A Se_{B} center in tungsten monoboride [#15] (sublattice concentration 1/14) was studied in r2SCAN, where its unit-cell edge length a equals 3.200 Å, its lattice parameter b equals 8.374 Å, its length of lattice vector c equals 3.228 Å, its average of the 2 shortest interatomic distances from the doping site equals 2.335 Å and its relative change in mean atomic volume equals 4.519 %.
YAl2InN4 [#10] was studied in HSE06, where its computed bandgap equals 2.71 eV.
Within HSE06, a Cs2BaCd2Te4(010) slab [#12] (4.7 Å thin film) is found to have an ionisation energy of 4.68 eV.
Cu substituting for Cr in WMo3CrC5 [Amm2] (1 in 5) was studied in r2SCAN, where its substitution energy equals 3.37 eV.
Ca2CrSbO6 [P21/c] was studied in HSE12s, where its highest spin magnetic moment among all atomic sites equals 2.640 μ_B. Experimentally, it has an ordered moment of 2.6 μB (for Cr, low-temperature neutron powder diffraction).
A neutral Bi vacancy in La3Sn4Bi [I4/mcm] (32-atom cell, from the pure elements) was studied in PET-OMat-S (machine-learned potential), where its E_f equals 1.69 eV.
A V_{P}^0 center in InGa3PAs3 [#25] (32-atom supercell, elemental reference states) was studied in vdW-DF-cx (remark: doubtful: it includes the strain energy of another functional's geometry), where its E_f equals 2.35 eV.
a Mg2TaN3(110) slab [#15] (9.9 Å thin film) was studied in PBEsol, where its ionisation energy equals 4.38 eV.
Ca2Sn2SeS3 [#139] was studied in PET-MAD-S 1.6+D3(BJ) (machine-learned potential), where its formation energy per atom equals -1.48 eV atom⁻¹.
a Sc2HfPd3Ge3(110) slab [#38] (3.7 Å thin film) was studied in r2SCAN, where its density of electronic states g(E) within roughly 0.2 eV on either side of the Fermi level equals 0.500 states/eV per atom.
iridium diphosphide [#14] was studied in HSE06, where its cell volume per atom equals 15.0 Å^3/atom.
A Ta_{Ru}^0 center (8-fold site) in Ti3TaRu4 [#123] (32-atom supercell, elemental reference states) was studied in PBEsol, where its E_f equals 1.51 eV.